wurtzite GaSb (P63mc), at 2 GPa | DFT-PBEsol | atomic volume: 27.5 A^3/atom
SSeZn₂ (R3m, No. 160), ε_[0001] = +1.6%, uniaxial | SevenNet-0 (machine-learned potential) | atomic volume: 22.1 A^3/atom
CaF2-type nickel disilicide, under an applied pressure of 1.5 GPa | DFT-PBE | atomic volume: 13.3 A^3/atom [observed: NiSi2 (Fm-3m) at ambient pressure: volume = 13.17 Å³/atom (diffraction)]
Nb2Se3 (P21/m) | DFT-PBE | atomic volume: 20.6 A^3/atom [observed: volume = 20.02 Å³/atom (diffraction)]
hcp La (P63/mmc), +2% biaxial strain in the (0001) plane | DFT (LDA) | atomic volume: 33.3 A^3/atom [observed: unstrained La (Fm-3m): volume = 37.30 Å³/atom (diffraction)]
Ag₃Cu₃Sn₂ (Amm2, No. 38), +1.6% equibiaxial strain in (001) | PET-OMat-S (machine-learned potential) | atomic volume: 17.2 A^3/atom
Br₂Cs₄FH (Cmmm, No. 65) | DFT-PBE | atomic volume: 38.2 A^3/atom
MgO₂Zn (R-3m, No. 166) | PBEsol+U+D4 | atomic volume: 9.4 A^3/atom
AlNi₂O₆Sb (R3, No. 146), -1% equibiaxial strain in (0001) | PET-OMat-S (machine-learned potential) | atomic volume: 10.1 A^3/atom
Bi₈Te₉ (R-3m, No. 166), +2% equibiaxial strain in (0001) | GFN1-xTB (tight binding) | atomic volume: 31.1 A^3/atom [observed: unstrained Bi8Te9 (R-3m): volume = 34.02 Å³/atom (diffraction)]
LiPt₂ (Fd-3m, No. 227) | DFT-PBEsol | atomic volume: 16.5 A^3/atom [observed: volume = 18.29 Å³/atom (diffraction)]
Hg₄SeTe₃ (R3m, No. 160), ε_[0001] = +1%, uniaxial | MACE-MPA-0+D3(BJ) (machine-learned potential) | atomic volume: 34.1 A^3/atom
CIn₂O (P3m1, No. 156) | AM05 | atomic volume: 16.4 A^3/atom
Ba₂BiO₆Ta (R-3, No. 148), +0.8% equibiaxial strain in (10-10) | DFT-PBEsol (remark: doubtful: the cells may differ in a second way, such as a distortion that only some of them made, so their differences needn't come from the stated change) | atomic volume: 15.7 A^3/atom
AlGa₂InO₆ (R3, No. 146) | SevenNet-0 (machine-learned potential) | atomic volume: 10.4 A^3/atom
La2Lu2N3F3 (Pm), +1% biaxial strain in the (001) plane | MACE-MPA-0 (machine-learned potential) | atomic volume: 16.3 A^3/atom